{"formula": "Pb2OBr2", "sg": "Cmmm", "xc": "SevenNet-0 (machine-learned potential)", "atomic volume [A^3/atom]": 28.2}
{"formula": "wurtzite aluminum antimonide", "xc": "DFT-PBEsol", "atomic volume [A^3/atom]": 29.1, "experimental value": "AlSb (F-43m): volume 28.86 Å³/atom (diffraction)"}
{"formula": "Ta2SnMgO8", "sg": "Amm2", "case": "+0.5% equibiaxial strain in (010)", "xc": "DFT-PBE", "electron band mass [mₑ]": 1.06}
{"formula": "Cr2LaKO6", "sg": "P4/mmm", "case": "at 2 gigapascals", "xc": "DFT-PBEsol", "density of states N(E) averaged over approximately E_F ± 0.2 eV [states/eV per atom]": 0.516, "spin polarisation near the Fermi level [%]": 98.89, "max. atomic spin moment m_s [μ_B]": 1.899}
{"formula": "Ti2BiKO6", "sg": "I-42m", "xc": "DFT-PBE", "theoretical minimum direct band gap [eV]": 1.965, "experimental value": "K0.5Bi0.5TiO3 (alloy, P4mm): optical gap 3.01 eV (ceramic, direct, UV-visible)"}
{"formula": "PtHfSe2Te2", "sg": "P2/m", "xc": "rev-vdW-DF2", "atomic volume [A^3/atom]": 25.2}
{"formula": "ordered Sn0.5Ge0.5", "sg": "F-43m", "xc": "DFT (LDA)", "ΔE_f [eV atom⁻¹]": 0.03}
{"formula": "ordered Ta0.25Nb0.75O2", "sg": "C2/m", "case": "+1% uniaxial strain parallel to [100]", "xc": "DFT-PBE", "density of states N(E) averaged over approximately E_F ± 0.4 eV [states/eV per atom]": 0.464, "strain energy [meV atom⁻¹]": 0.536, "applied uniaxial stress (σ > 0 for tension) [GPa]": 1.598}
{"formula": "NbWS3Te", "sg": "P3m1", "xc": "r2SCAN+rVV10", "theoretical bandgap energy [eV]": 0.00}
{"formula": "ordered Mg0.5Cd0.25Hg0.25Te", "sg": "Cm", "xc": "DFT-r2SCAN", "remark": "doubtful: it includes the strain energy of another functional's geometry", "ΔE_f [eV atom⁻¹]": -0.71}
{"formula": "β-quartz silica", "case": "uniaxial ε_[1-100] = +1.5%, ε_⊥ = 0", "xc": "r2SCAN+D3(BJ)", "electron band mass [mₑ]": 0.52, "experimental value": "SiO2 (amorphous): electron mass 0.5 m_e (film, tunnelling effective mass, thermally grown thin oxide, Fowler-Nordheim tunnelling)"}
{"formula": "ordered Na0.5Li0.5S", "sg": "P63/mmc", "case": "+3% equibiaxial strain in (0001), other strain components zero", "xc": "GW (G0W0@PBE)", "theoretical bandgap energy [eV]": 2.70}
{"formula": "VO2(B)", "sg": "C2/m", "xc": "DFT-PBE", "density of states N(E) averaged over approximately E_F ± 0.4 eV [states/eV per atom]": 0.417, "spin polarisation near the Fermi level [%]": 92.37, "max. atomic spin moment m_s [μ_B]": 1.165}
{"formula": "MoRe3O12", "sg": "P4/mmm", "xc": "PET-MAD-S 1.6 (machine-learned potential)", "remark": "without LO-TO splitting", "highest-frequency Γ mode without LO–TO splitting [1/cm]": 1049}
{"formula": "V2HfTa2C5", "sg": "Immm", "case": "+1.6% biaxial strain in the (010) plane, other dimensions held", "xc": "DFT-r2SCAN", "average nearest-neighbor distance ⟨d_NN⟩ [Å]": 2.172, "minimum first-shell distance around Ta [Å]": 2.189, "distance from Ta to its farthest first-shell neighbor [Å]": 2.312}
{"formula": "TaFeSb", "sg": "F-43m", "case": "on the lattice of VFeSb", "xc": "DFT-PBE", "theoretical minimum direct band gap [eV]": 1.663}
{"formula": "Zn2CdO3", "sg": "Cm", "case": "uniaxial ε_[010] = +2%, ε_⊥ = 0", "xc": "PW91", "theoretical minimum direct band gap [eV]": 0.240}
{"formula": "NiHfP", "sg": "Pnma", "xc": "DFT-PBE", "atomic volume [A^3/atom]": 13.9}
{"formula": "Ni7Hf4Ge6", "sg": "Im-3m", "case": "+1.6% uniaxial strain parallel to [001]", "xc": "MACE-MPA-0 (machine-learned potential)", "atomic volume [A^3/atom]": 14.6}
{"formula": "As2Se3 (arsenic triselenide)", "case": "2D form", "xc": "DFT-PBE", "ionization potential (IP) [eV]": 5.19}
{"formula": "hexagonal germanium dioxide", "xc": "SevenNet-0 (machine-learned potential)", "energy difference ΔE with respect to the P6222 phase [meV atom⁻¹]": -54.03}
{"formula": "ReWS3Te", "sg": "P3m1", "xc": "DFT-r2SCAN", "net spin moment [μB per atom]": 0.11}
{"formula": "NiPt2Rh", "sg": "P3m1", "xc": "LAK", "remark": "doubtful: it includes the strain energy of another functional's geometry", "ΔE_f [eV atom⁻¹]": -0.05}
{"formula": "WTiGe", "sg": "P-62m", "case": "-1% equibiaxial strain in (11-20)", "xc": "DFT-PBEsol", "theoretical bandgap energy [eV]": 0.00}